DFT (PBE) run on HfBaN₂ (space group No. 122) finished: computed band gap = 2.10 eV [expt.: HfBaN2 (P4/nmm): band gap 2.17 eV (polycrystal, optical absorption edge)]
hybrid DFT (HSE06) run on TiTl₂OBr₄ (space group No. 99) finished: computed band gap = 2.67 eV
r2SCAN+rVV10 run on MnLaI (space group No. 164) finished: computed band gap = 0.00 eV
DFT (PBE) run on germanium(II) sulfide (space group No. 160) finished: computed band gap = 0.52 eV [expt.: GeS (Pnma): band gap 1.7 eV (approximate value)]